First-principles data

formula, space group, observed, functional, volume [Å³/atom]
monoclinic WO3, P21/c, volume 13.22 Å³/atom (diffraction), r²SCAN, 13.4
Cd2Pd5Y, I4/mmm, -, r²SCAN, 17.1
F6W, Pnma, volume 14.36 Å³/atom (diffraction), r2SCAN+rVV10, 13.5
MgS2Zn, F-43m, -, HSE, 21.4